Calculated properties

SnSi5C2 (Pmm2), +5.4% shear strain between [010] and [100] by r2SCAN → DOS near E_F (about ±0.2 eV) 0.262 states/eV per atom, strain energy 11.11 meV per atom, shearing stress (τ) 4.302 GPa
CaH2 (Fm-3m) by HSE06 → calculated lowest direct bandgap 4.187 eV
intermetallic LaZn3Al (I4mm, tetragonal), +1.6% axial strain in the [110] direction by HLE17 → calculated band gap 0.00 eV
Heusler Cu2MnSn, collinear uudd ordering by TM (remark: doubtful) → ΔE vs. the calculation with initially parallel spins 77.65 meV per Mn atom
Cs2MnI6 (cesium manganese iodide) (Fm-3m, cubic) by HSEsol → magnetic moment 0.33 μB/atom
L12 TiCo3 (Pm-3m), -0.75% uniaxial strain along [111] by PBEsol (remark: doubtful) → magnetic moment 0.13 μB/atom
intermetallic TiIr4Cu (F-43m, cubic) by LDA → average volume per atom 15.1 Å3/atom
Fe (Fm-3m), +3.6% shear strain between [001] and [110] by PBEsol → avg. NN distance r_NN 2.376 Å, shortest Fe–X distance (X in the first shell) 2.376 Å, longest Fe bond length in the first coordination shell 2.437 Å
PbBi2O6 (lead bismuth oxide) (P-31m, trigonal), at p = 7.5 GPa by PBEsol → calculated lowest direct bandgap 0.735 eV
LiNbO3-type zinc metagermanate, at p = 3 GPa by LDA → calculated lowest direct bandgap 1.898 eV
SnGeBi4Se8 (R3m) by PBEsol → effective mass of electrons 0.25 m_0
Cs3Cu2I (cesium copper iodide) (P4/mmm, tetragonal), same cell size and shape as Cs3Au2I by r2SCAN → shear modulus (VRH average) 6.94 GPa, Hill-averaged Young's modulus 17.22 GPa, elastic stiffness coefficient c11 20.98 GPa, elastic stiffness coefficient c12 6.29 GPa, elastic stiffness coefficient c13 6.89 GPa
BaMgBiTaO6 (F-43m, cubic) by HSE06 → calculated band gap 2.56 eV
chalcopyrite cadmium silicon arsenide, at p = 4 GPa by MACE-MPA-0 (machine-learned potential) → average volume per atom 23.4 Å3/atom
InSc2BSb4 (P-4m2, tetragonal) by r2SCAN → calculated band gap 0.00 eV
NaTaO2 (P63/mmc) by HSE06 → calculated lowest direct bandgap 2.374 eV, harmonic mean of the directional hole effective masses 0.629 m_0
Pb2STe (Pmc21) by PBE0-1/3 → calculated band gap 1.18 eV
Cs2ZnGeSe4 (P4/nbm, tetragonal) by WC (remark: doubtful: it includes the strain energy of another functional's geometry) → ΔH_f -0.77 eV/atom
intermetallic CoPd2Zn (P4mm, tetragonal), -0.75% (001) biaxial strain by HSE06 → DOS near E_F (about ±0.2 eV) 0.367 states/eV per atom, spin polarization ratio near the Fermi energy -36.02 %, maximum spin magnetic moment on a single atom 2.248 μ_B
cubic antiperovskite Ca3GeO, +3% (001) biaxial strain, out-of-plane dimension fixed by LDA → calculated band gap 0.00 eV; vs lab value: unstrained Ca3GeO (Imma): band gap = 0.8 eV (powder, diffuse reflectance)
IrGa2O6 (iridium gallium oxide) (Pnnm, orthorhombic), -2% axial strain in the [100] direction by PBEsol → average volume per atom 10.7 Å3/atom
RbK4CuSb2 (R-3m) by PBEsol+D3 → elastic stiffness coefficient c44 -1.19 GPa
In3AsSb2 (P-3m1), P3m1 order with 17% unlike pairs by MACE-MPA-0 (machine-learned potential) (remark: doubtful: a label or description may not fit the structure that was computed) → average volume per atom 26.9 Å3/atom
LiCrS2 (lithium chromium sulfide) (P-3m1, trigonal), same cell size and shape as LiCrSe2 by WC → calculated band gap 0.99 eV